TaNbAu in P4/nmm by PET-MAD-S 1.6 (machine-learned potential) -> formation energy per atom -0.13 eV atom⁻¹
TiPt2S2Se4 in P3m1 by GFN1-xTB (tight binding) (remark: doubtful: it relaxed to a cell whose proportions differ from the given one's by over 8%) -> lowest zone-centre optic mode frequency (negative when imaginary) -44.75 cm^-1
CuHg$_{2}$GaTe$_{3}$S in Cm by r2SCAN -> formation energy per atom -0.29 eV atom⁻¹
Ru2SiP in P4/mmm by rev-vdW-DF2 (remark: without LO-TO splitting) -> maximum zone-center phonon frequency (no LO-TO splitting) 451 cm^-1
GaAl$_{2}$As$_{3}$ in P3m1, +2.4% biaxial (11$\bar{2}$0) strain at constant perpendicular cell length by PBEsol -> calculated bandgap 0.68 eV
La2Co2PbSi in P4mm by N12 -> density of states within about 0.2 eV of the Fermi energy 0.730 states/eV per atom, spin polarization near the Fermi level 21.17 %, highest spin moment of any atom 0.541 Bohr magnetons
WMoN in C2/m by PBEsol -> electron-phonon coupling strength λ 0.652, electronic mean free path at room temperature 3.514 nm
Au4Ag2ZnCd in I4/mmm, +3% uniaxial strain along [110] by PET-MAD-S 1.6 (machine-learned potential) -> lowest zone-centre optic mode frequency (negative when imaginary) 47.18 cm^-1
ScInS$_{2}$ in R$\bar{3}$m by PBEsol -> VRH shear modulus G 31.70 GPa, E$_{VRH}$ 79.67 GPa, single-crystal elastic constant C11 100.2 GPa, single-crystal elastic constant C12 26.43 GPa, single-crystal elastic constant C13 31.87 GPa
Ga$_{4}$AlAs$_{3}$N$_{2}$ in C2, at p = 12 GPa by PBEsol (remark: without LO-TO splitting) -> maximum zone-center phonon frequency (no LO-TO splitting) 688 cm^-1
Nb$_{4}$GaSi in I422, lattice fixed to that of Zr$_{4}$GaSi by HSEsol+SOC -> density of states within about 0.2 eV of the Fermi energy 0.584 states/eV per atom
ordered Sn$_{0.2}$Ge$_{0.4}$Si$_{0.4}$ in Cm by LDA -> formation energy per atom 0.07 eV atom⁻¹
ZnHOF in R3m, R3m symmetry prior to optimization by LDA -> average volume per atom 9.6 Å³/atom [measured: ZnHOF (Pnma): volume = 9.38 Å³/atom (diffraction)]
Cs$_{2}$CdS$_{2}$ in Ibam by r2SCAN50 -> calculated bandgap 5.74 eV
Cd2TeO in P-4m2 by r2SCAN -> calculated bandgap 0.00 eV
V$_{6}$WSn in Pm$\bar{3}$ by HSE06 -> Poisson's ratio (Voigt–Reuss–Hill average) 0.318, aggregate compressional wave velocity V$_{P}$ 6.006 km s⁻¹, aggregate shear-wave velocity V$_{S}$ 3.101 km s⁻¹, elastic Debye temperature θ$_{D}$ 425.8 K